First-principles data

| compound | space group | functional | volume [Å³ per atom] | measured |
|---|---|---|---|---|
| chalcopyrite ZnGeAs2 | I-42d | optB88-vdW | 23 | volume = 22.40 Å³/atom (diffraction) |